First-principles data

Formula & Space group & System & lab value & Method & Remark & Enthalpy of formation [eV/atom] \\
\hline
MgZrPd$_{2}$ & P4/mmm & - & - & PET-MAD-S 1.6 (machine-learned potential) & - & -0.7 \\
Ti2PdNi3Al2 & P3m1 & - & - & r2SCAN & - & -0.6 \\
Cu$_{2}$CrBr$_{6}$ & R3 & - & - & optPBE-vdW & - & -0.7 \\
USi2 & I41/amd & - & formation enthalpy = -131 kJ/mol (direct-reaction calorimetry) & PBEsol+SOC & doubtful: it includes the strain energy of another functional's geometry & -0.4 \\
CaAu$_{2}$Sn$_{7}$ & I4/mmm & - & - & HSE06 & - & -0.1 \\
RbLiAg$_{2}$Te$_{2}$ & P$\bar{3}$m1 & - & - & r2SCAN+rVV10 & doubtful: it includes the strain energy of another functional's geometry & -0.7 \\
HfTi$_{2}$Zn$_{2}$Al$_{2}$ & Cm & Cm order with 50% unlike pairs & - & PBEsol & - & -0.3 \\
cobalt phosphosulfide & Pmn2$_{1}$ & - & - & RPA@r2SCAN & - & -0.6 \\